[r2SCAN] Ba4La4Cu4O9(BO3)3 (#25): closest B–O contact distance = 1.38 Å, closest Cu–O contact distance = 1.93 Å, closest La–O contact distance = 2.41 Å, closest Ba–O contact distance = 2.72 Å
[r2SCAN] La3NiAl3Si2 (P-62m): rigidity modulus = 36.9 GPa, Young modulus = 95.2 GPa, Poisson's ratio (μ) = 0.29, crystal density = 5.19 g/cc, B = 74.1 GPa, Ranganathan–Ostoja-Starzewski anisotropy index = 2.5
[r2SCAN] VW4Mo4 (Fmmm): Bader volume averaged over V sites = 10.3 Å³, Bader volume averaged over W sites = 16.9 Å³, Bader volume averaged over Mo sites = 15.3 Å³
[r2SCAN] AgBO2 (C2/m): hole effective mass at 6° from the c* axis = 1.3 m₀, hole effective mass at 6° from the a axis = 3.7 m₀, hole mass along the b-axis = 4.0 m₀
[r2SCAN] CsCl-type GdAg (Pm-3m): Bader volume averaged over Gd sites = 19.9 Å³, Bader volume averaged over Ag sites = 29.1 Å³
[r2SCAN+U] CoP2O7 (P-1): stiffness coefficient c44 = 29.2 GPa, stiffness coefficient c55 = 25.3 GPa, stiffness coefficient c66 = 29.7 GPa, stiffness coefficient c14 = -1.3 GPa, stiffness coefficient c15 = -6.2 GPa, stiffness coefficient c16 = 18.6 GPa
[r2SCAN+rVV10 shifted to the HSE06 gap] NaBa2LaS4 (P2/m): calculated blueshift of the absorption onset from the bandgap = 0.63 eV, direct-transition absorption onset at α = 10 × 10⁴ cm⁻¹ = 3.38 eV, absorption coefficient at 589 nm from direct transitions = 0.00 per μm, limiting efficiency of a 0.5-micrometre-thick solar cell based on the direct absorption spectrum = 5.7 %
[r2SCAN] Sc-Mg-Ga compound ScMg5Ga6 (#71): R(450 nm) = 67 %, R(550 nm) = 71 %, R(633 nm) = 76 %, R(650 nm) = 76 %
[r2SCAN] Ba-Ag-In compound BaAg4In2 (#140): EFG Vzz (In) = -9.02 ×10²¹ V/m², asymmetry parameter of the electric field gradient at In = 0.09, absolute value of eQV_zz/h at the indium nucleus = 168 MHz, maximum indium nuclear quadrupole resonance (NQR) frequency = 28.1 MHz
[r2SCAN+rVV10] rubidium copper chloride (RbCuCl2) (#166): closest Cu–Cl contact distance = 2.09 Å, closest Rb–Cl contact distance = 3.25 Å
[r2SCAN] cadmium oxide (CdO) (#194): average volume per atom = 15.3 Å3/atom [experimental value: CdO (Fm-3m): volume = 12.94 Å³/atom (diffraction)]
[r2SCAN] Ti-Ga-Al compound TiGaAl2 (#139): lightness (L*) = 79, redness (a*) = -4, CIE b* = 1, chroma in the CIE L*a*b* colour space = 4
[r2SCAN] zirconium zinc antimonide (Zr2ZnSb3) (#115): Drude plasma energy ħΩ_p = 3.65 eV, rms band velocity at the Fermi level = 5.06 ×10⁵ m/s, ρλ = 20.3 ×10⁻¹⁶ Ω m², min. plasma freq. = 2.39 eV, largest principal plasma frequency = 4.15 eV, resistivity × MFP along the best axis = 16.3 ×10⁻¹⁶ Ω m²
[HSE06] In4GeS3 (#59): calculated Eg^SOC = 0.00 eV
[r2SCAN] ordered Hf0.25Zr0.75Co2 (#160): magnetisation μ0M = 0.57 T, P(EF) = 27 %
[r2SCAN+U] DyFe3(BO3)4 (#152): me* (DOS) = 23 m₀, CB effective density of states at 300 K = 2.8e+21 cm⁻³, energy difference from the first conduction band to the next with the same spin = 0.00 eV, hole mass = 4.5 m₀, hole DOS mass mdh = 4.4 m₀, 300 K effective density of valence-band states NV = 2.3e+20 cm⁻³
[r2SCAN] Na2Sc2Sb2O (#139): R(450 nm) = 34 %, R(550 nm) = 26 %, R(633 nm) = 32 %, R(650 nm) = 32 %
[r2SCAN+rVV10] lithium thallium silver telluride (LiTl2AgTe4) (#82): average volume per atom = 34.1 Å3/atom
[r2SCAN] Ti4AuIn (Cmmm): imaginary part of the dielectric constant due to interband transitions at 3 eV = 17, imaginary part of the dielectric constant due to interband transitions at 5 eV = 7.9
[r2SCAN] Ca-Rh-Ga compound Ca3Rh7Ga2 (#166): average volume per atom = 17.2 Å3/atom
[r2SCAN] Zn-Ga compound Zn2Ga5 (#15): width of the photon-energy range with hyperbolic dispersion = 0.00 eV, mean ε2 over 800–2500 nm (interband only, no Drude term) = 67
[r2SCAN] lanthanum copper tin sulfide (LaCuSnS3) (#11): me* (DOS) = 1.6 m₀, CB effective density of states at 300 K = 5e+19 cm⁻³, energy distance from the lowest conduction band to the next = 0.18 eV, hole mass = 4.5 m₀, hole DOS mass mdh = 4.3 m₀, 300 K effective density of valence-band states NV = 2.2e+20 cm⁻³
[r2SCAN] Sr-Rh-Au-In compound Sr2RhAu3In4 (#115): Re εr at 633 nm wavelength = -11, imaginary dielectric function ε2(633 nm) = 14
[r2SCAN+rVV10] C6H4Cl2CuN2 (#14): average volume per atom = 13.1 Å3/atom [experimental value: volume = 13.65 Å³/atom (298 K, diffraction)]
[HSE06] Ba3Ni(CN)3 (#176): calculated VBM–CBM gap = 0.00 eV
[r2SCAN shifted to the HSE06 gap] La2ONBr (#12): n at 589 nm along the indicatrix axis 18° from the crystallographic c axis = 2.12, nb(589 nm) = 2.25, index of refraction at 53° to the a-axis for a wavelength of 589 nm = 2.28
[r2SCAN] cesium zinc fluoride (Cs3ZnF5) (#140): average volume per atom = 22.2 Å3/atom
[r2SCAN+rVV10] TlCdSbCl6 (#149): effective mass of electrons = 1.20 m₀
[r2SCAN] Zr-Ti-Pt compound Zr2TiPt (#123): Bader volume averaged over Zr sites = 17.6 Å³, Bader volume averaged over Ti sites = 16.4 Å³, Bader volume averaged over Pt sites = 25.9 Å³
[r2SCAN] ordered Ba0.5Sr0.5PdAs2 (#38): stiffness coefficient c44 = 38.3 GPa, stiffness coefficient c55 = 19.7 GPa, stiffness coefficient c66 = 21.3 GPa
[r2SCAN+rVV10] La6BiAs3Te2 (#12): rigidity modulus = 36.9 GPa, Young modulus = 93.1 GPa, Poisson's ratio (μ) = 0.26, crystal density = 6.61 g/cc, B = 65.1 GPa, Ranganathan–Ostoja-Starzewski anisotropy index = 1.5
[r2SCAN] dysprosium iron silicide (DyFe2Si2) (#139): rigidity modulus = 72.6 GPa, Young modulus = 184 GPa, Poisson's ratio (μ) = 0.27, crystal density = 7.07 g/cc, B = 132 GPa, Ranganathan–Ostoja-Starzewski anisotropy index = 0.50